[r²SCAN+rVV10+SOC] Si5Ge3Sn2 (R3m, rhombohedral), at 2 GPa: volume per atom = 22.8 Å3/atom
[HSE] CaRh3Ga2 intermetallic (P6/mmm, hexagonal): modulus of rigidity (Hill average) = 63.74 GPa, polycrystalline Young's modulus (Hill) = 165.5 GPa, elastic tensor component C11 = 198.0 GPa, elastic tensor component C12 = 69.32 GPa, elastic tensor component C13 = 121.3 GPa, elastic tensor component C33 = 247.3 GPa
[GGA-PBEsol] LaEr2NC2 (P-3m1, trigonal): density of states within about 0.2 eV of the Fermi energy = 2.435 states/eV per atom, DOS spin polarization near E_F = -67.62 %, highest spin magnetic moment among all atomic sites = 2.819 μB
[r²SCAN] Sr2Al2Si2PN5 (P1, triclinic): E_f = -1.24 eV per atom
[r²SCAN] InGa3N3As (P3m1): density ρ = 6.129 g/cm^3, average nearest-neighbor distance ⟨d_NN⟩ = 2.042 angstrom, cell parameter a = 3.456 angstrom, unit-cell edge length c = 11.54 angstrom, avg. 1NN shell distance (Ga site) = 2.034 angstrom
[r²SCAN+D3(BJ)] Ca4ZnCdAs4 (Cm) (remark: doubtful: it includes the strain energy of another functional's geometry): energy of mixing ΔE_mix (reference states: Ca2CdAs2 and Ca2ZnAs2, both in space group Cmc21) = 4.660 meV atom⁻¹
[optB88-vdW] Ruddlesden-Popper K3Zn2F7, +2.4% biaxial strain in the (100) plane, other dimensions held: ΔE vs. the undeformed cell = 7.082 meV atom⁻¹, average of the two in-plane principal stresses (tension taken as positive) = 2.936 GPa
[r²SCAN] ZrIr2In intermetallic (I4/mmm, tetragonal): E_f = -0.73 eV per atom
[HSE] hafnium niobium carbide (HfNb2C3) (P-3m1, trigonal): E_f = -0.61 eV per atom
[BEEF-vdW] Ti3Mn intermetallic (Immm, orthorhombic): density of states within about 0.2 eV of the Fermi energy = 0.959 states/eV per atom, mean Fermi velocity ⟨v_F⟩ = 2.634 10⁵ m/s
[GGA-PBEsol] VFeF6 (R-3): frequency of the lowest Γ-point optical mode (negative values denote imaginary frequencies) = 46.51 1/cm
[PET-OMAD-S (machine-learned potential)] cesium sodium silver selenide (CsNaAg2Se2) (P-3m1, trigonal): E_f = -0.62 eV per atom
[GGA-PBEsol] TiPdZnIn (F-43m): elastic tensor component C44 = 72.21 GPa, intraband plasma frequency ω_p (isotropic average) = 4.101 eV, ρ × λ (directional average) = 13.46 10⁻¹⁶ Ω m², Voigt-Reuss-Hill Poisson ratio ν_VRH = 0.402
[r²SCAN+rVV10] Ag3Co3SeS5 (Cm, monoclinic) (remark: doubtful: the cell and its end members may not have kept one structure): energy of mixing ΔE_mix (reference states: AgCoS2 and AgCoSe2, both in space group R-3m) = 6.395 meV atom⁻¹
[r²SCAN] TiInSeS (R3m, rhombohedral): E_f = -1.07 eV per atom
[GGA-PBEsol] Cs4Pt2S2TeSe (Cm, monoclinic) (remark: doubtful): static dielectric constant ε_0 = 10.6
[AM05] Ti2CN (P63/mmc, hexagonal): density of states within about 0.2 eV of the Fermi energy = 0.395 states/eV per atom
[GW (G0W0 from r²SCAN)] Sn2GeSi (R3m, rhombohedral), -3% biaxial strain in the (0001) plane (remark: doubtful): theoretical E_g^dir = 0.760 eV
[HSE] L12 Ni3In, +2.4% uniaxial strain along [001]: density of states within about 0.2 eV of the Fermi energy = 0.323 states/eV per atom, DOS spin polarization near E_F = -4.62 %, highest spin magnetic moment among all atomic sites = 0.602 μB, ΔE vs. the undeformed cell = 2.335 meV atom⁻¹, uniaxial stress σ (positive in tension) = 2.142 GPa
[r²SCAN] beryllium oxide (BeO) (P42/mnm, tetragonal), +4.5% biaxial strain in the (110) plane, other dimensions held: frequency of the lowest Γ-point optical mode (negative values denote imaginary frequencies) = 206.8 1/cm, relative permittivity ε_r (electronic contribution, averaged over directions) = 2.904, static refractive index n(0) averaged over directions = 1.704; vs lab value: unstrained BeO (bromellite (wurtzite type), P63mc): refractive index 1.719 (at 589 nm); unstrained BeO (wurtzite, P63mc): electronic permittivity 3
[r²SCAN] strontium germanide (SrGe2) (I41/amd, tetragonal): volume per atom = 25.5 Å3/atom; vs lab value: SrGe2 (P-3m1): volume 25.11 Å³/atom (diffraction)
[r²SCAN] lead titanium tin oxide (PbTi2SnO6) (Amm2, orthorhombic): static dielectric constant ε_0 = 32.3
[MACE-MPA-0 (machine-learned potential)] Ag2Fe2TeS3 (C2, monoclinic) (remark: not the ground state; without LO-TO splitting): ω_max(Γ) = 337 1/cm
[SevenNet-0 (machine-learned potential)] Ca2AlBiO6 (I4/m): frequency of the lowest Γ-point optical mode (negative values denote imaginary frequencies) = -152.3 1/cm
[GGA-PBEsol] BaSr3Mg2As2P2 (Cm, monoclinic) (remark: doubtful): static dielectric constant ε_0 = 15.9
[HSE06+D3] GaSBr (C2/m, monoclinic), on the lattice of AlSBr: theoretical E_g^dir = 3.567 eV
[GGA-PBEsol] NaCa2AsO (P4/mmm, tetragonal): volume per atom = 19.0 Å3/atom
[r²SCAN] BaMg3La2 (P4/mmm), -4.5% uniaxial strain along [110], other dimensions held: density of states within about 0.2 eV of the Fermi energy = 0.883 states/eV per atom, ΔE vs. the undeformed cell = 13.93 meV atom⁻¹, uniaxial stress σ (positive in tension) = -2.943 GPa
[GGA-PBEsol] MgZr2Zn intermetallic (P4/mmm, tetragonal): ρλ figure of merit for basal-plane transport = 8.092 10⁻¹⁶ Ω m², ρ_0λ along c = 16.74 10⁻¹⁶ Ω m², Voigt-Reuss-Hill Poisson ratio ν_VRH = 0.338, polycrystalline longitudinal sound velocity = 4.713 km/s, polycrystalline transverse sound velocity = 2.333 km/s, elastic-constant Debye temperature T_D = 290.6 K
[HSE12s] copper cadmium gallium telluride (CuCd2GaTe4) (I-4, tetragonal): theoretical band gap = 1.40 eV
[PET-MAD-S 1.6 (machine-learned potential)] Y2C3N6 (C2/m, monoclinic): compression modulus = 103 GPa
[TM] ZnAl2B6 (P6/mmm): density of states within about 0.2 eV of the Fermi energy = 0.101 states/eV per atom